{"compound": "Ni2O6TiZr", "space_group": "No. 146", "method": "optB88-vdW", "magnetic moment [μB per atom]": 0.40}
{"compound": "Co2Ni3RhZn6", "space_group": "No. 71", "method": "GGA-PBEsol", "isotropic aggregate V_P [km s⁻¹]": 5.494, "speed of sound (shear waves, polycrystal) [km s⁻¹]": 2.819, "elastic-constant Debye temperature T_D [K]": 414.2}
{"compound": "Mg2SnO4 (magnesium orthostannate)", "space_group": "No. 36", "method": "DFT-LDA", "remark": "doubtful: it includes the strain energy of another functional's geometry", "E_f [eV per atom]": -2.59}
{"compound": "AgInO4Sn", "space_group": "No. 82", "method": "HSE06 hybrid DFT", "lowest Γ-point phonon frequency excluding acoustic modes (imaginary reported as negative) [cm^-1]": 49.32}
{"compound": "BiKO2", "space_group": "No. 15", "method": "B1WC", "calculated band-gap energy [eV]": 2.79}
{"compound": "AlAsHgSe", "space_group": "No. 160", "method": "HSEsol", "calculated band-gap energy [eV]": 0.99}
{"compound": "MgNScZr2", "space_group": "No. 123", "system": "under biaxial strain of +2.4% in the (001) plane, other dimensions fixed", "method": "r2SCAN meta-GGA", "average DOS within approximately ±0.2 eV of the Fermi level [states/eV per atom]": 0.481, "strain energy E_s [meV atom⁻¹]": 19.80, "direction-averaged in-plane stress σ_ip (positive for tension) [GPa]": 6.737}
{"compound": "NNi2PtZn", "space_group": "No. 123", "method": "DFT-LDA", "volume [Å^3/atom]": 10.9}
{"compound": "ThCr2Si2-type Co2Si2Sr", "space_group": "No. 139", "system": "under biaxial strain of +1% in the (001) plane, other dimensions fixed", "method": "r2SCAN meta-GGA", "nearest-neighbor distance averaged over all atoms [Å]": 2.447, "shortest Sr–neighbor distance in the first coordination shell [Å]": 3.227, "maximum first-shell Sr–neighbour separation r_max [Å]": 3.355}
{"compound": "LaO3Tl", "space_group": "No. 194", "system": "using the LaInO3 cell parameters", "method": "GAM", "calculated band-gap energy [eV]": 1.51}
{"compound": "ordered ZnS0.75Se0.25", "space_group": "No. 115", "system": "external pressure of 4 GPa", "method": "GGA-PBEsol", "static dielectric constant ε_0": 8.8}
{"compound": "ordered Ge0.25Si0.75", "space_group": "No. 160", "system": "+0.8% (0001) biaxial strain", "method": "PBEsol on HSE06 bands+SOC", "remark": "doubtful", "μ_p at 300 K (isotropic average) [cm²/(V s)]": 1349, "mean μ_p within the strained plane at T = 300 K [cm²/(V s)]": 607.4, "μ_h,⊥ (⊥ to strained plane, T = 300 K) [cm²/(V s)]": 2831}
{"compound": "N2SSbSe", "space_group": "No. 12", "method": "rVV10", "E_f [eV per atom]": -0.10}
{"compound": "GeLi2SiSr2", "space_group": "No. 99", "method": "WC", "E_f [eV per atom]": -0.37}
{"compound": "Bi2OSe2", "space_group": "No. 12", "system": "using the Bi2OS2 cell parameters", "method": "HSE06+D3(BJ)", "remark": "without LO-TO splitting", "ω_max(Γ) [cm^-1]": 560}
{"compound": "Sc2ZnGeN4", "space_group": "I-4", "method": "r2SCAN+D3(BJ)-ATM", "E_f [eV per atom]": -1.08}
{"compound": "As2BiLa6P2Sb", "space_group": "No. 12", "method": "r2SCAN meta-GGA", "density [g/cc]": 6.077, "nearest-neighbor distance averaged over all atoms [Å]": 3.054, "lattice parameter a [Å]": 19.37, "cell length b [Å]": 4.466, "lattice constant c [Å]": 8.934, "conventional-cell β [degrees]": 103.3}
{"compound": "stannite copper cadmium germanium sulfide", "method": "PET-OMAD-S (machine-learned potential)", "volume [Å^3/atom]": 19.3, "measured": "Cu2CdGeS4 (Pmn21): volume 19.85 Å³/atom (diffraction)"}
{"compound": "Ba2CaZnO4", "space_group": "Cmmm", "method": "r2SCAN+D4", "remark": "doubtful: it includes the strain energy of another functional's geometry", "formation energy referenced to the Cmmm phases of Ca3ZnO4 and Ba3ZnO4 [meV atom⁻¹]": 117.1}
{"compound": "AlFe2Si", "space_group": "No. 123", "method": "GGA-PBEsol", "remark": "without LO-TO splitting", "ω_max(Γ) [cm^-1]": 386}
{"compound": "ordered Rb0.5K0.5Cl", "space_group": "No. 225", "method": "GGA-PBEsol", "E_f [eV per atom]": -1.95}
{"compound": "SiO2 (silica)", "space_group": "No. 9", "method": "GGA-PBEsol", "bulk modulus K [GPa]": 18, "measured": "SiO2 (P42/mnm): bulk modulus 300 GPa (polycrystal, ultrasonic velocities and Archimedes density)"}
{"compound": "C2N2TiV3", "space_group": "No. 139", "method": "PET-MAD-S 1.6 (machine-learned potential)", "E_f [eV per atom]": -1.06}
{"compound": "CaO6Sr5", "space_group": "No. 12", "method": "rigid-ion Morse (force field)", "bulk modulus K [GPa]": 81}